Calculated properties

barium copper sulfur fluoride (BaCuSF) (P4/nmm)
functional: GGA-PBEsol
remark: without LO-TO splitting
highest phonon wavenumber at q = 0 (without LO–TO splitting): 298 cm⁻¹

gallium phosphate (GaPO4) (I-4)
functional: r²SCAN
calculated smallest direct gap: 5.839 eV
observed: GaPO4 (P3121): band gap = 7.1 eV

GaS, sheet, +1.5% uniaxial strain in its plane, at right angles to a shortest lattice vector
functional: GGA-PBE
E_vac − E_VBM: 6.24 eV

aluminum niobate (AlNbO4) (P-4m2), at p = 5 GPa
functional: GGA-PBEsol
volume: 9.5 Å³/atom

Nb4Ti4C5 (Cm), +3.6% isotropic strain within the (001) plane
functional: PET-OMat-S (machine-learned potential)
energy difference ΔE with respect to the unstrained lattice: 37.33 meV per atom
half-trace of the in-plane stress tensor (compression negative): 11.94 GPa

Ga4TeSe3 (P3m1)
functional: r2SCAN+D3(BJ)
formation energy per atom: -0.59 eV atom⁻¹

Cu2CaGe2 (I4/mmm)
functional: AM05
calculated electronic band gap: 0.00 eV

C2Si5 (R3m)
functional: GGA-PBE
formation energy per atom: 0.62 eV atom⁻¹

cubic scandium nitride
functional: LDA
Poisson's ratio (Hill): 0.190
polycrystalline P-wave velocity: 9.999 km s⁻¹
aggregate shear-wave velocity V_S: 6.184 km s⁻¹
θ_D from the mean sound velocity: 916.5 K
observed: Debye temperature = 721 K

BiAlPd4Y4 (P4/m), ε_[100] = +3%, uniaxial
functional: GGA-PBE
lattice constant c: 3.828 Å
D_calc: 7.477 g/cm³
⟨d_NN⟩: 2.853 Å
shortest Y–neighbor distance in the first coordination shell: 2.868 Å
longest center-to-vertex distance in the Y coordination polyhedron: 3.494 Å
strain averaged over the two transverse directions: -1.066 %

AlYLa2O6 (P4/mmm), at the lattice parameters of La2ScAlO6
functional: HSE03
calculated electronic band gap: 2.62 eV

antimony trisulfide (Sb2S3), ultrathin sheet, under an in-plane biaxial strain of +1.5%
functional: HSE06@PBE
electron affinity (EA): 4.03 eV

Ga2AlSbAs2 (Cm), -2% biaxial strain in the (001) plane
functional: GGA-PBEsol
hole effective mass m_h* harmonically averaged over directions: 0.112 mₑ
energy difference ΔE with respect to the unstrained lattice: 7.641 meV per atom
half-trace of the in-plane stress tensor (compression negative): -2.471 GPa

PbCd3S3Se (P3m1), at the lattice parameters of Cd3HgS3Se
functional: HSE06
calculated electronic band gap: 1.89 eV

Zn2CdMgTe4 (Pm), -1.5% isotropic strain within the (001) plane
functional: GGA-PBE
volume: 31.7 Å³/atom

GaInPSb (P3m1), -1% isotropic strain within the (0001) plane
functional: PET-MAD-S 1.6 (machine-learned potential)
lowest zone-center optical phonon frequency (negative if imaginary): 43.99 cm⁻¹